{"formula": "monoclinic SrMgZn4P4", "sg": "P2/m", "xc": "DFT-PBEsol", "volume [Å³/atom]": 19}
{"formula": "monoclinic NaZnInTe3", "sg": "P21", "xc": "DFT-r2SCAN", "volume [Å³/atom]": 35}
{"formula": "monoclinic KFePdO4", "sg": "P2/m", "xc": "DFT-r2SCAN", "volume [Å³/atom]": 14}
{"formula": "orthorhombic ZnGa3TiN5", "sg": "C2221", "xc": "DFT-r2SCAN", "volume [Å³/atom]": 12}
{"formula": "hexagonal Nb2Be3B", "sg": "P-6m2", "xc": "DFT-r2SCAN", "volume [Å³/atom]": 11}
{"formula": "rhombohedral MoAl3B8", "sg": "R-3m", "xc": "DFT-r2SCAN", "volume [Å³/atom]": 9}
{"formula": "SrCo2P2", "sg": "I4/mmm", "xc": "DFT (LDA)", "volume [Å³/atom]": 15, "measured": "volume = 16.71 Å³/atom (diffraction)"}
{"formula": "monoclinic VO2(ClO2)", "sg": "P21", "xc": "r²SCAN+rVV10", "volume [Å³/atom]": 13}
{"formula": "rhombohedral Li6SrSi4", "sg": "R-3c", "xc": "DFT-r2SCAN", "volume [Å³/atom]": 18}
{"formula": "half-Heusler TiRuSb", "xc": "DFT-r2SCAN", "volume [Å³/atom]": 19}
{"formula": "SrN2", "sg": "I4/mmm", "xc": "DFT-r2SCAN", "volume [Å³/atom]": 15}
{"formula": "Na2PbSnO3", "sg": "R3", "xc": "DFT-r2SCAN", "volume [Å³/atom]": 18}
{"formula": "CaAlBS4", "sg": "I-4", "xc": "DFT-r2SCAN", "volume [Å³/atom]": 20}
{"formula": "Hg3PbBi4", "sg": "Im-3m", "xc": "DFT-PBE", "volume [Å³/atom]": 29}
{"formula": "hexagonal La2Zn6Ge3", "sg": "P-62m", "xc": "DFT-r2SCAN", "volume [Å³/atom]": 19, "measured": "volume = 19.41 Å³/atom (diffraction)"}
{"formula": "KBH4", "sg": "F-43m", "xc": "DFT-r2SCAN", "volume [Å³/atom]": 14, "measured": "KBH4 (P42/nmc): volume = 12.01 Å³/atom (diffraction)"}
{"formula": "tetragonal Mg2NiPtSb2", "sg": "P-4m2", "xc": "r²SCAN+rVV10", "volume [Å³/atom]": 19}
{"formula": "BiNb2Se4", "sg": "R-3m", "xc": "DFT-r2SCAN", "volume [Å³/atom]": 24}
{"formula": "CaRhSb", "sg": "Pnma", "xc": "DFT-r2SCAN", "volume [Å³/atom]": 22}
{"formula": "tetragonal NaTmPb2", "sg": "I4/mmm", "xc": "DFT-r2SCAN", "volume [Å³/atom]": 27}
{"formula": "monoclinic LiZn2Cl5", "sg": "P21", "xc": "r²SCAN+rVV10", "volume [Å³/atom]": 23}
{"formula": "monoclinic Ca2SnGe3Te6", "sg": "Pm", "xc": "rev-vdW-DF2", "volume [Å³/atom]": 31}
{"formula": "Ti3VSn2N2", "sg": "P3m1", "xc": "DFT-r2SCAN", "volume [Å³/atom]": 14}
{"formula": "trigonal CaMg3CdB", "sg": "P-3m1", "xc": "DFT-r2SCAN", "volume [Å³/atom]": 21}